Simulation summary

Compound	Space group	System	Functional	Result	expt.
Ba4Mo3O10	#139	-	r²SCAN+U	compression modulus 140 GPa	-
Li3Ni2SbO6	#12	temperature: 300	Boltzmann equation in PET-OMat, on a structure that the potential relaxed and DFT didn't	fractional contribution of the wave-like channel to κ_ph at T = 300 K from the BTE using a machine-learning potential (MLP) 16.52 %; relative contribution of four-phonon processes to the scattering of heat-carrying modes at 300 K, from the Boltzmann transport equation with a machine-learned potential 22.5 %; cutoff MFP giving half of the total lattice thermal conductivity at 300 K by the BTE with a machine-learned force field 13.8 nm; lattice thermal conductivity along the a axis at 300 K from the Boltzmann transport equation with a machine learning interatomic potential 4.25 W/mK; κ_ph,b (300 K, MLIP + BTE) 4.21 W/mK; lattice thermal conductivity along [001] at 300 K obtained by solving the BTE with MLIP force constants 2.35 W/mK	-
Cu2GeSeS2	#44	-	Boltzmann equation in the hybrid HSE06	coherence (tunnelling) conductivity normalised to total κ_L at 300 K (HSE06 + BTE) 3.28 %; max/min LTC anisotropy at 300 K (DFT-HSE06 + BTE) 1.42; smallest principal value of the lattice thermal conductivity tensor at 300 K (HSE06) 2.96 W/mK; average phonon linewidth as a percentage of frequency at 300 K from a BTE calculation at the HSE06 level 3.98 %; average κ_L at 300 K (HSE06, BTE) 3.52 W/mK	-
CoGa3	#136	-	DFT-r2SCAN	heat of formation -0.19 eV atom⁻¹	formation enthalpy -0.305 eV per atom (give or take 0.023, by high-temperature direct synthesis calorimetry)
SrPrCoO4	I4mm	-	r²SCAN+U	heat of formation -2.68 eV atom⁻¹	-
Er3Co2Ge4	#12	-	DFT-r2SCAN	shear modulus 62 GPa; Young's modulus 155 GPa	-
Li2MgHfS4	#12	temperature: 600, bands: hse06, carriers: electrons, doping: 19	perturbation theory (r²SCAN)	high-frequency dielectric constant ε_∞ used in the AMSET calculation 5.9	-
antifluorite Na2S	#225	-	r²SCAN+rVV10	average volume per atom 22.7 Å³ per atom	volume 23.39 Å³/atom (diffraction)
Sr2SbH	P4/mmm	(100) surface	r²SCAN+rVV10	VBM depth below vacuum 1.39 eV	-
Na2HgPb	Cmcm	(021) surface	r²SCAN+rVV10	work function φ 3.66 eV	-
olivine-type NaGdGeO4	-	-	DFT-r2SCAN	heat of formation -2.63 eV atom⁻¹	-
YRh6P4	#174	-	DFT-r2SCAN	lowest zone-centre optical mode frequency 84 cm^-1; highest Γ-point phonon frequency without LO–TO splitting 436 cm^-1	-